Crystal; Space group; Method; Remark; Result; measured
barium lanthanum gallium sulfide Ba2LaGaS5; #2; r2SCAN+rVV10; -; "dE_g/dP -72.1 meV/GPa; computed band gap volume deformation potential 2.83 eV; computed rate of change of the minimum vertical gap with the natural logarithm of volume 3.11 eV; bulk modulus B 39.3 GPa"; -
C6H14Cl3N2NaO8; #2; r2SCAN+rVV10; -; "dE_g/dP 29.7 meV/GPa; computed band gap volume deformation potential -0.58 eV; computed rate of change of the minimum vertical gap with the natural logarithm of volume -0.08 eV; bulk modulus B 19.6 GPa"; -
lithium niobium oxide Li6Nb2O7; #2; DFT-r2SCAN; -; "dE_g/dP -28.2 meV/GPa; computed band gap volume deformation potential 2.76 eV; computed rate of change of the minimum vertical gap with the natural logarithm of volume 1.94 eV; bulk modulus B 98.0 GPa"; -
olivine-type Mg2SiS4; -; DFT-r2SCAN; -; "dE_g/dP -1.9 meV/GPa; computed band gap volume deformation potential 0.11 eV; computed rate of change of the minimum vertical gap with the natural logarithm of volume 0.11 eV; bulk modulus B 59.2 GPa"; -
maricite NaMnPO4; Pnma; r2SCAN+U; -; "dE_g/dP 12.7 meV/GPa; computed band gap volume deformation potential -1.19 eV; computed rate of change of the minimum vertical gap with the natural logarithm of volume -1.07 eV; logarithmic derivative of the magnetic moment with respect to volume 0.06; bulk modulus B 93.5 GPa"; -
C10H14O3S2; #4; r2SCAN+rVV10; -; "dE_g/dP -105 meV/GPa; computed band gap volume deformation potential 1.31 eV; computed rate of change of the minimum vertical gap with the natural logarithm of volume 0.48 eV; bulk modulus B 12.4 GPa"; -
calcium manganese silicide CaMnSi; #129; r2SCAN+rVV10; -; "dE_g/dP -32.8 meV/GPa; computed band gap volume deformation potential 1.96 eV; computed rate of change of the minimum vertical gap with the natural logarithm of volume 1.92 eV; logarithmic derivative of the magnetic moment with respect to volume 0.41; bulk modulus B 59.8 GPa"; -
WTeO6; R-3; DFT-r2SCAN; -; "dE_g/dP 53.5 meV/GPa; computed band gap volume deformation potential -3.75 eV; bulk modulus B 70.1 GPa"; -
Na2Cd(SeO4)2·2H2O; #14; DFT-r2SCAN; -; "dE_g/dP 45.9 meV/GPa; computed band gap volume deformation potential -1.78 eV; computed rate of change of the minimum vertical gap with the natural logarithm of volume -2.90 eV; bulk modulus B 38.7 GPa"; -
Ag(XeF2)2(PF6); #140; r2SCAN+rVV10; -; "dE_g/dP -49.2 meV/GPa; computed band gap volume deformation potential 1.77 eV; computed rate of change of the minimum vertical gap with the natural logarithm of volume 2.59 eV; bulk modulus B 36.0 GPa"; -
Ag2Ga2TeSe3; #5; r2SCAN+rVV10; -; "dE_g/dP 53.7 meV/GPa; computed band gap volume deformation potential -3.05 eV; computed rate of change of the minimum vertical gap with the natural logarithm of volume -3.05 eV; bulk modulus B 56.7 GPa"; -
DyCuOSe; #129; DFT-r2SCAN; 4f levels left out; "dE_g/dP 55.0 meV/GPa; computed band gap volume deformation potential -5.01 eV; computed rate of change of the minimum vertical gap with the natural logarithm of volume -5.01 eV; bulk modulus B 91.1 GPa"; -
CrV(PO4)2; P1; r2SCAN+U; -; "dE_g/dP 35.0 meV/GPa; computed band gap volume deformation potential -5.63 eV; computed rate of change of the minimum vertical gap with the natural logarithm of volume -5.78 eV; logarithmic derivative of the magnetic moment with respect to volume 0.27; bulk modulus B 161 GPa"; -
Co(ClO4)2; #148; r2SCAN+rVV10; -; "dE_g/dP 1.1 meV/GPa; computed band gap volume deformation potential -0.03 eV; computed rate of change of the minimum vertical gap with the natural logarithm of volume 0.18 eV; logarithmic derivative of the magnetic moment with respect to volume 0.00; bulk modulus B 23.4 GPa"; -
cesium holmium cadmium telluride CsHoCdTe3; #63; r2SCAN+rVV10; 4f levels left out; "dE_g/dP -97.3 meV/GPa; computed band gap volume deformation potential 2.04 eV; computed rate of change of the minimum vertical gap with the natural logarithm of volume 0.96 eV; bulk modulus B 21.0 GPa"; -
Ba3MgGeN4; #52; DFT-r2SCAN; -; "dE_g/dP 54.7 meV/GPa; computed band gap volume deformation potential -3.84 eV; computed rate of change of the minimum vertical gap with the natural logarithm of volume -3.38 eV; bulk modulus B 70.2 GPa"; -
C10H8CdClN3S; #2; r2SCAN+rVV10; -; "dE_g/dP -22.1 meV/GPa; computed band gap volume deformation potential 0.34 eV; bulk modulus B 15.6 GPa"; -
Rb3V2Br9; P63/mmc; r2SCAN+U+rVV10; -; "dE_g/dP -108 meV/GPa; computed band gap volume deformation potential 1.86 eV; computed rate of change of the minimum vertical gap with the natural logarithm of volume 1.31 eV; logarithmic derivative of the magnetic moment with respect to volume 0.05; bulk modulus B 17.3 GPa"; -
O3-LiFeO2; -; r2SCAN+U; -; "dE_g/dP -11.0 meV/GPa; computed band gap volume deformation potential 1.39 eV; computed rate of change of the minimum vertical gap with the natural logarithm of volume 1.14 eV; logarithmic derivative of the magnetic moment with respect to volume 0.01; bulk modulus B 127 GPa"; LiFeO2 (disordered rock salt, Fm-3m): bulk modulus = 152.8 GPa (300 K, synchrotron powder XRD)
calcium copper iridium oxide Ca2CuIrO6; #12; DFT-r2SCAN; -; "dE_g/dP 26.0 meV/GPa; computed band gap volume deformation potential -2.17 eV; computed rate of change of the minimum vertical gap with the natural logarithm of volume -2.29 eV; logarithmic derivative of the magnetic moment with respect to volume 0.01; bulk modulus B 83.3 GPa"; -
bismuth manganese iron oxide Bi4MnFe3O12; #1; r2SCAN+U; -; "dE_g/dP -24.2 meV/GPa; computed band gap volume deformation potential 2.39 eV; logarithmic derivative of the magnetic moment with respect to volume 0.20; bulk modulus B 98.7 GPa"; -
copper rhodium oxide CuRhO2; #194; DFT-r2SCAN; -; "dE_g/dP 5.5 meV/GPa; computed band gap volume deformation potential -0.95 eV; computed rate of change of the minimum vertical gap with the natural logarithm of volume -0.22 eV; bulk modulus B 173 GPa"; -
Ag2P2O5F2; #15; r2SCAN+rVV10; -; "dE_g/dP 30.3 meV/GPa; computed band gap volume deformation potential -1.10 eV; computed rate of change of the minimum vertical gap with the natural logarithm of volume -1.10 eV; bulk modulus B 36.2 GPa"; -
C20H14CdN16S2; #2; r2SCAN+rVV10; -; "dE_g/dP 61.9 meV/GPa; computed band gap volume deformation potential -1.05 eV; computed rate of change of the minimum vertical gap with the natural logarithm of volume -0.98 eV; bulk modulus B 17.0 GPa"; -
W2(PO4)3; #148; r2SCAN+U; -; "dE_g/dP 8.3 meV/GPa; computed band gap volume deformation potential -0.53 eV; computed rate of change of the minimum vertical gap with the natural logarithm of volume -0.49 eV; logarithmic derivative of the magnetic moment with respect to volume -0.02; bulk modulus B 64.5 GPa"; -
C6H2O2N2Cl2; #2; r2SCAN+rVV10; -; "dE_g/dP -58.8 meV/GPa; computed band gap volume deformation potential 0.74 eV; computed rate of change of the minimum vertical gap with the natural logarithm of volume 0.83 eV; bulk modulus B 12.6 GPa"; -
strontium titanium vanadium oxide SrTiV2O8; #164; DFT-r2SCAN; -; "dE_g/dP 11.1 meV/GPa; computed band gap volume deformation potential -0.89 eV; computed rate of change of the minimum vertical gap with the natural logarithm of volume -0.89 eV; bulk modulus B 80.4 GPa"; -
LaCuO3; Ama2; DFT-r2SCAN; -; "dE_g/dP 15.0 meV/GPa; computed band gap volume deformation potential -1.84 eV; computed rate of change of the minimum vertical gap with the natural logarithm of volume -1.49 eV; bulk modulus B 123 GPa"; -
yavapaiite-type BaGe(PO4)2; C2/m; DFT-r2SCAN; -; "dE_g/dP 79.8 meV/GPa; computed band gap volume deformation potential -5.60 eV; computed rate of change of the minimum vertical gap with the natural logarithm of volume -5.98 eV; bulk modulus B 70.2 GPa"; -
SrRhF6; R-3; DFT-r2SCAN; -; "dE_g/dP -38.2 meV/GPa; computed band gap volume deformation potential 0.56 eV; computed rate of change of the minimum vertical gap with the natural logarithm of volume 0.24 eV; logarithmic derivative of the magnetic moment with respect to volume 0.03; bulk modulus B 14.7 GPa"; -
NaTiSi2O6; P-1; r2SCAN+U; -; "dE_g/dP -18.7 meV/GPa; computed band gap volume deformation potential 2.17 eV; logarithmic derivative of the magnetic moment with respect to volume 0.20; bulk modulus B 116 GPa"; NaTiSi2O6 (C2/c): bulk modulus = 115.9 GPa (single crystal, high-pressure single-crystal X-ray diffraction)
Ag3(SO4)F; #215; DFT-r2SCAN; -; "dE_g/dP -6.3 meV/GPa; computed band gap volume deformation potential 0.47 eV; computed rate of change of the minimum vertical gap with the natural logarithm of volume -0.53 eV; bulk modulus B 74.0 GPa"; -